Calculated properties

GGA-PBE run on PdTa2S3Se3, 2D sheet, +4.8% in-plane uniaxial strain perpendicular to the shortest lattice vector, other dimensions fixed finished: work function = 5.34 eV
PET-OMat-S+D3(BJ) (machine-learned potential) run on WS2 [P6_3/mmc], (0001) in-plane biaxial strain of +2%, no out-of-plane cell relaxation finished: energy relative to the unstrained cell = 11.86 meV/atom, mean in-plane stress, positive in tension = 5.214 GPa
LDA run on vacancy-ordered double perovskite Cs2PtCl6, uniaxially strained by +0.5% along [111] finished: hole mass (harmonic mean over directions) = 3.237 m_e
LDA run on HfZrTiSe6 [P3m1] (remark: doubtful) finished: density of states within about 0.2 eV of the Fermi level = 0.474 states/eV per atom
GGA-PBEsol run on YScInN3 [P3m1], -1.6% isotropic strain within the (10-10) plane finished: static dielectric constant = 41.7
PET-OMAD-S (machine-learned potential) run on Hf2SnSiO8 [I-4m2], -4.5% biaxial strain in the (110) plane, other dimensions held finished: energy relative to the unstrained cell = 81.60 meV/atom, mean in-plane stress, positive in tension = -26.93 GPa
r²SCAN run on CoSb6Te2 [P-62m] finished: formation energy = 0.28 eV per atom
GGA-PBE run on CrOI, 2D sheet (remark: not the ground state) finished: ionization potential = 4.77 eV
optB86b-vdW run on Ni3Fe [R-3m] finished: density of states within about 0.2 eV of the Fermi level = 1.232 states/eV per atom, mean Fermi velocity = 2.665 10⁵ m/s, spin polarisation near the Fermi level = -62.13 %, largest spin moment on one atom = 2.348 μB [lab value: Ni3Fe (phase not stated): ordered moment 2.97 μB (for Fe, ordered alloy, order about 0.9 assumed, neutron diffraction)]
r²SCAN run on zinc-blende FeN [F-43m], at 6 GPa (remark: doubtful) finished: density of states within about 0.2 eV of the Fermi level = 0.540 states/eV per atom, mean Fermi velocity = 4.130 10⁵ m/s
r²SCAN run on BaPbZr2O6 [Amm2] finished: volume = 14.8 Å³ per atom
AM05 run on TiGeO4 [Pmn2_1] finished: theoretical smallest direct gap = 1.628 eV
r²SCAN run on InGa2AlO6 [Cm], under an applied pressure of 3 GPa finished: mean electron effective mass = 0.27 electron masses
GGA-PBEsol run on CsBa [C2/m], uniaxially strained by +1% along [010] finished: theoretical band gap = 0.00 eV
GGA-PBEsol run on TiVSiGe [Pm], +0.8% isotropic strain within the (010) plane finished: longest distance from Ge to its first shell of neighbours = 2.994 Å, strain normal to the (010) plane = -0.819 %
PW91 run on HfZrTi2N4 [Cmmm], +4.5% isotropic strain within the (001) plane finished: volume = 11.6 Å³ per atom
PET-OMat-S+D3(BJ) (machine-learned potential) run on ScCuTe2 [P3m1], uniaxially strained by -1% along [11-20] finished: volume = 25.0 Å³ per atom
GGA-PBEsol run on 6H-SiC [P6_3mc], uniaxially strained by -1.5% along [0001] finished: volume = 10.3 Å³ per atom [lab value: unstrained SiC (6-layer polytype, P63mc): volume 10.36 Å³/atom (diffraction)]
GGA-PBEsol run on NaCrSe2 [R-3m], under +3% shear between [0001] and [1-100] finished: net magnetic moment = 0.75 μB per atom [lab value: unstrained NaCrSe2 (R-3m): saturation moment per atom 0.75 μB (single crystal, in a saturating field, 2 K, SQUID magnetometry)]
HSE06@PBE run on ZnCdTe2 [R3m] finished: theoretical band gap = 1.54 eV
HSE06@PBE run on NaAuF4 [I4/mcm] finished: theoretical band gap = 4.12 eV
GGA-PBE run on NaScHf2O6 [I-42m], under an applied pressure of 8 GPa finished: change in volume = -4.282 %
GGA-PBE run on ErTbNi2Al8 [Cmmm] finished: volume = 17.4 Å³ per atom
PET-OMAD-S (machine-learned potential) run on SnMgSeTe [R3m] finished: lowest optical phonon at the zone centre (negative if imaginary) = 74.78 cm⁻¹